Calculated properties

formula, symmetry, case, functional, remark, result, measured
strontium subnitride (Sr2N), R-3m, -, PBEsol, -, minimum optical phonon frequency ω_min at the Γ point (imaginary modes negative) 100.9 1/cm, -
GdMnO3, Pnma, -, PBE+U, -, enthalpy of formation -2.98 eV atom⁻¹, -
chalcopyrite magnesium silicon nitride, -, [110] axis strained uniaxially by +2%, HSE06@PBE, -, theoretical lowest direct bandgap 4.961 eV, "MgSiN2 (Pna21): smallest direct gap = 6.35 eV (film, optical transmittance)"
Ge3 Si1, P63mc, "biaxial ε_∥ = -2.4%, (0001) plane", Tersoff (force field), without LO-TO splitting, maximum zone-center phonon frequency (no LO-TO splitting) 453 1/cm, -
B2 C2 In1 Na1, P-3m1, under an applied pressure of 6 GPa, LAK, -, density of states N(E) averaged over approximately E_F ± 0.2 eV 0.168 states/eV per atom, -
Ge1 In2 S2 Te2, -, "nanosheet, at the lattice parameters of GeBi2S2Te2", PBEsol, doubtful, work function 5.44 eV, -
brucite (MgH2O2), -, sheared by +2.25% between the [0001] and [1-100] axes, PBE+D3(BJ), -, mean distance to the closest neighbouring atom 1.196 Å; shortest Mg–neighbor distance in the first coordination shell 2.093 Å; distance from Mg to its farthest first-shell neighbor 2.098 Å, -
InGaS2, R3m, "+2% biaxial strain in the (0001) plane, other dimensions held", PBE+D3(BJ), -, mean distance to the closest neighbouring atom 2.463 Å; shortest Ga–neighbor distance in the first coordination shell 2.409 Å; distance from Ga to its farthest first-shell neighbor 2.635 Å, -
La2RuAlO6, P4/mmm, -, PBE, doubtful, density of states N(E) averaged over approximately E_F ± 0.2 eV 0.281 states/eV per atom, -
Mg2LaPd9, R-3m, -, LAK, -, density of states N(E) averaged over approximately E_F ± 0.4 eV 0.591 states/eV per atom, -
C5 Nb1 Ta2 W2, R-3m, "biaxial ε_∥ = -3%, (0001) plane", PBEsol, doubtful, density of states N(E) averaged over approximately E_F ± 0.2 eV 0.363 states/eV per atom, -
N7 Sc5 Y2, R-3m, -, PBE, -, enthalpy of formation -1.82 eV atom⁻¹, -
Pb3 S1 Te2, I4/mmm, I4mm site ordering, PET-OMat-S (machine-learned potential), -, average volume per atom 32.8 A^3/atom, -
Ge4 Hf1 Si4 Ti2 Zr1, C222, [010] axis strained uniaxially by -0.75%, r2SCAN, -, density of states N(E) averaged over approximately E_F ± 0.4 eV 0.326 states/eV per atom; total energy per atom referenced to zero strain 1.024 meV atom⁻¹; tension-positive uniaxial stress -2.454 GPa, -
Co1 Mo1 Ni1 Si6, I4mm, -, WC, -, density of states N(E) averaged over approximately E_F ± 0.2 eV 0.333 states/eV per atom, -
bismuth scandate (BiScO3), R3c, -, HSE06, -, theoretical energy gap 4.21 eV, -
Cd1 Hg1 S5 Zn3, R3m, "biaxial ε_∥ = -0.75%, (11-20) plane", SevenNet-0 (machine-learned potential), -, total energy per atom referenced to zero strain 0.763 meV atom⁻¹; average in-plane stress (tensile positive) -0.717 GPa, -
S3 Se1 Sn2, Cm, "biaxial ε_∥ = +0.75%, (100) plane", PBE+D3(BJ), doubtful, ε_∞ (isotropic average) 9.296; directionally averaged long-wavelength refractive index 3.049, -
Ge1 Sb2 Se2 Te2, R-3m, under an applied pressure of 4 GPa, PBE, -, density of states N(E) averaged over approximately E_F ± 0.2 eV 0.456 states/eV per atom, -
Ca2FeNbO6, P4/mmm, -, LDA, -, magnetic moment per atom 0.27 μB/atom, -
wurtzite zinc telluride, -, -, PET-OMat-S (machine-learned potential), -, elastic stiffness coefficient c44 17.46 GPa; Poisson's ratio (Voigt–Reuss–Hill average) 0.281; polycrystalline longitudinal sound velocity 3.558 km s⁻¹; transverse elastic wave velocity in the polycrystal 1.965 km s⁻¹; elastic-constant Debye temperature T_D 210.8 K, "ZnTe (F-43m): Poisson's ratio = 0.3 (isotropic average of measured elastic constants), longitudinal speed of sound = 3.8 km/s (298 K); ZnTe (zincblende, F-43m): Debye temperature = 223 K (from elastic constants, low-temperature limit)"
Cu5 Ni3 Pt2, C2/m, -, WC, doubtful, density of states N(E) averaged over approximately E_F ± 0.2 eV 0.665 states/eV per atom, -
ZrNb2TiSi4, Pmm2, at 10 GPa, MS2, -, theoretical energy gap 0.00 eV, -
C3 Si1 Sn2, Cm, -, PET-OMat-S (machine-learned potential), -, average volume per atom 17.4 A^3/atom, -